DFT results

| compound | space group | system | method | remark | result | experiment |
|---|---|---|---|---|---|---|
| L11 PtCu | - | at 15 GPa | DFT-PBEsol | - | volume per atom 13 A^3/atom | - |
| rocksalt SrO | Fm3̄m, #225 | - | HSE06@PBE | - | calculated energy gap 5.0 eV | band gap 5.8 eV |
| CdZnSSe | P3m1 | - | DFT (LDA) | - | formation energy per atom -0.7 eV/atom | - |
| cubic KTaO₃ | - | - | HSE06@PBE | - | calculated energy gap 3.9 eV | band gap 3.6 eV (perovskite) |
| hexagonal La2O3 | P-3m1 | at 2 GPa | PET-OMAD-S (machine-learned potential) | doubtful: it relaxed to a cell whose proportions differ from the given one's by over 8% | C44 31.57 GPa; Poisson's ratio νH in the Hill approximation 0.255; longitudinal acoustic velocity (polycrystalline average) 5.283 km s⁻¹; polycrystalline transverse sound velocity 3.031 km s⁻¹; Debye temperature from elastic constants 401.4 K | La2O3 (P-3m1) at ambient pressure: Debye temperature 433 K |
| SrSi | Cmcm, #63 | on the lattice of CaSi | DFT (LDA) | - | mean density of states in a window of roughly ±0.2 eV centred on EF 0.356 states/eV per atom | - |
| AlB2-type ScB₂ | - | +0.8% biaxial strain in the (10-10) plane | DFT-PBE | - | mean density of states in a window of roughly ±0.2 eV centred on EF 0.315 states/eV per atom; mean Fermi velocity ⟨vF⟩ 5.913 10⁵ m/s; total energy per atom referenced to zero strain 1.979 meV per atom; mean in-plane stress (negative in compression) 3.774 GPa | - |
| B1 PbSe | - | +4.5% uniaxial strain along [001], other dimensions held | WC | - | calculated energy gap 0.4 eV | unstrained PbSe (cubic, Fm-3m): band gap 0.27 eV (300 K) |
| W₇Ti | Pm3̄, #200 | - | PET-OMAD-S (machine-learned potential) | - | formation energy per atom 0.1 eV/atom | - |
| scheelite-type SrMoO₄ | - | - | DFT-PBEsol | - | volume per atom 14 A^3/atom | volume 14.71 Å³/atom (diffraction) |
| GaB₂N₂P | I4̄m2, #119 | - | DFT-r2SCAN | - | lowest zone-center optical phonon frequency (negative if imaginary) 193.8 cm^-1 | - |
| B11 ZrAg | P4/nmm, #129 | +3.6% uniaxial strain along [110] | DFT (LDA) | - | mean density of states in a window of roughly ±0.2 eV centred on EF 0.562 states/eV per atom; mean Fermi velocity ⟨vF⟩ 4.741 10⁵ m/s; total energy per atom referenced to zero strain 11.80 meV per atom; applied uniaxial stress (σ > 0 for tension) 5.529 GPa | - |
| BaLi₅ | P6/mmm, #191 | - | DFT (LDA) | - | mean density of states in a window of roughly ±0.2 eV centred on EF 0.841 states/eV per atom; Voigt–Reuss–Hill shear modulus 4.19 GPa; Young's modulus E in the Hill approximation 11.39 GPa; C11 20.78 GPa; C12 9.54 GPa; C13 10.50 GPa | - |
| L12 LaSn3 | Pm-3m | - | PET-OMAD-S (machine-learned potential) | - | formation energy per atom -0.6 eV/atom | formation enthalpy -60.25 kcal/mol, or -0.6532 eV/atom (AuCu3 type, 298 K, DTA) |
| HInO₂ | Pmn2₁, #31 | - | DFT-PBEsol | - | Voigt–Reuss–Hill shear modulus 66.80 GPa; Young's modulus E in the Hill approximation 172.4 GPa; Poisson's ratio νH in the Hill approximation 0.291; longitudinal acoustic velocity (polycrystalline average) 6.027 km s⁻¹; polycrystalline transverse sound velocity 3.274 km s⁻¹ | - |
| GaBAs₂ | R3m, #160 | -1.5% uniaxial strain along [0001] | PET-OMat-S (machine-learned potential) | - | total energy per atom referenced to zero strain 2.381 meV per atom; applied uniaxial stress (σ > 0 for tension) -2.647 GPa | - |
| L12 ZrIr₃ | - | - | RPBE+SOC | - | calculated energy gap 0.0 eV | - |
| CaNi₂P₂ | I4/mmm, #139 | - | DFT-PBE | - | mean density of states in a window of roughly ±0.2 eV centred on EF 0.450 states/eV per atom | - |
| hexagonal VB₂ | - | - | DFT-PBEsol | - | volume per atom 8 A^3/atom | volume 7.82 Å³/atom (diffraction) |
| TiRu₂Al | P4/mmm, #123 | - | WC | - | mean density of states in a window of roughly ±0.2 eV centred on EF 0.594 states/eV per atom; mean Fermi velocity ⟨vF⟩ 4.230 10⁵ m/s | - |
| Na₂O | Fm3̄m, #225 | at 15 GPa | GW (G0W0@PBEsol) | - | calculated energy gap 5.0 eV | - |
| AlPO₄ | I4̄, #82 | at 12 GPa | DFT-PBEsol | - | calculated energy gap 6.1 eV | AlPO4 (phase not stated) at ambient pressure: optical gap 8.1 eV |
| ZrSiTe | P4/nmm, #129 | - | PET-OMAD-S (machine-learned potential) | without LO-TO splitting | highest phonon wavenumber at q = 0 (without LO–TO splitting) 321 cm^-1 | - |
| D022 TiAl₃ | - | at 9 GPa | DFT-PBEsol | - | relative change in volume ΔV/V0 -6.768 % | - |
| KNaTe | P4/nmm | - | PET-OMAD-S (machine-learned potential) | without LO-TO splitting | highest phonon wavenumber at q = 0 (without LO–TO splitting) 185 cm^-1 | - |
| Na3As-type Na₃Sb | - | +1% biaxial strain in the (0001) plane | PBE+D3(BJ) | - | calculated lowest direct bandgap 0.449 eV | unstrained Na3Sb (α, P63/mmc): band gap 1.1 eV |
| ordered Ge₀.₅Si₀.₅C | R3m, #160 | +2% biaxial strain in the (0001) plane | PET-OMAD-S+D3(BJ) (machine-learned potential) | - | volume per atom 12 A^3/atom | - |
| rocksalt CaS | Fm3̄m, #225 | +1.2% uniaxial strain along [001] | PBE+D3(BJ) | doubtful | electron effective mass 0.42 m0 | - |
| B1 BaO | - | - | DFT-PBEsol | - | volume per atom 21 A^3/atom | - |
| HfZrCO | P3m1, #156 | - | DFT-PBE | - | volume per atom 13 A^3/atom | - |
| hexagonal NiS | - | - | DFT-PBEsol | - | Debye temperature from elastic constants 283.7 K | Debye temperature 373 K (calorimetric, low-temperature heat capacity) |
| HfMoCO | P3m1, #156 | - | WC | - | mean density of states in a window of roughly ±0.2 eV centred on EF 0.374 states/eV per atom; mean Fermi velocity ⟨vF⟩ 2.397 10⁵ m/s | - |